Calculated properties

[rev-vdW-DF2] SbS2 (C2/m, monoclinic): theoretical direct gap E_g,dir = 1.140 eV
[DFT-HSE06] Fr3CsBrCl3 (Amm2, orthorhombic): theoretical direct gap E_g,dir = 5.364 eV, median photon energy of the optical transitions = 11.85 eV
[WC] Mg2RuH6 (Fm-3m, cubic): theoretical direct gap E_g,dir = 3.024 eV
[SCAN] LiLuCl4 (I41/a, tetragonal): theoretical direct gap E_g,dir = 5.272 eV
[PBE0@PBE] InAl2Sb3 (Imm2), +2.25% shear strain between [010] and [100]: theoretical direct gap E_g,dir = 1.952 eV
[GW (G₀W₀@r2SCAN)] MoO3 (Cmcm, orthorhombic), uniaxial strain ∥ [100]: +2%: theoretical direct gap E_g,dir = 1.462 eV [expt.: MoO3 (orthorhombic alpha-MoO3, Pnma): smallest direct gap 3.2 eV (nanostructure, diffuse reflectance spectroscopy)]
[DFT (LDA)] Te2Se (R3m, rhombohedral), biaxial ε_∥ = +2.4%, (0001) plane: theoretical direct gap E_g,dir = 0.693 eV
[evGW@r2SCAN] PbSnS2 (Amm2, orthorhombic), biaxial ε_∥ = -1%, (001) plane (remark: doubtful: the k-points may have missed a band edge, or a crossing of bands): theoretical direct gap E_g,dir = 1.421 eV
[RS-DDH] BaSiF6 (Fm-3m, cubic): theoretical direct gap E_g,dir = 12.84 eV
[SCAN+rVV10] K6AsBi (P-6m2, hexagonal): theoretical direct gap E_g,dir = 0.425 eV
[HSE03+SOC] Pb7S5Se2 (C2/m, monoclinic), +3% equibiaxial strain in (001), other strain components zero: theoretical direct gap E_g,dir = 0.390 eV
[DFT-PBEsol] GeHfO3 (Pm-3m, cubic): theoretical direct gap E_g,dir = 1.812 eV
[PBE0] CCl4 (Cmc21, orthorhombic): theoretical direct gap E_g,dir = 7.064 eV
[HSEsol] K2TeBr4I2 (C2/m, monoclinic), biaxial ε_∥ = -2%, (010) plane: theoretical direct gap E_g,dir = 2.696 eV
[DFT (LDA)] scheelite LuVO4: theoretical direct gap E_g,dir = 2.443 eV [expt.: LuVO4 (I41/amd): band gap 3.8 eV (single crystal)]
[B3PW91] ordered Mg0.8Hg0.2Se (R-3m, rhombohedral): theoretical direct gap E_g,dir = 1.872 eV, median photon energy of the optical transitions = 6.343 eV
[HSE06+D3] C30H18 (C2/c, monoclinic), under 8 GPa: theoretical direct gap E_g,dir = 1.296 eV
[DFT-HSE06] Sr4PBiS (I4mm, tetragonal), under 2 GPa: theoretical direct gap E_g,dir = 1.198 eV, directional harmonic mean hole mass ⟨1/m_h*⟩⁻¹ = 0.508 m₀
[DFT-HSE06] In4Al3P5As2 (R3m, rhombohedral), uniaxial strain ∥ [11-20]: +3%: theoretical direct gap E_g,dir = 1.576 eV, E_strain = 6.783 meV/atom, uniaxial normal stress (compression negative) = 2.979 GPa
[DFT-HSE06] GaSc2N3 (Cmcm, orthorhombic), Cmcm atomic arrangement with 44% mixed pairs: theoretical direct gap E_g,dir = 2.480 eV
[B3PW91] ordered Sn0.25Ge0.75Te (Pmmm, orthorhombic): theoretical direct gap E_g,dir = 0.481 eV
[rVV10] C4H3N3 (Pc, monoclinic): theoretical direct gap E_g,dir = 4.259 eV
[DFT-HSE06] chalcopyrite-type CuPN2, biaxial ε_∥ = +1.2%, (001) plane: theoretical direct gap E_g,dir = 3.783 eV, median photon energy of the optical transitions = 10.06 eV, E_strain = 2.070 meV/atom, average in-plane stress (σ_xx + σ_yy)/2 (tensile > 0) = 3.067 GPa
[DSH] SrPbO2 (P-3m1), on the lattice of BaSrO2: theoretical direct gap E_g,dir = 2.346 eV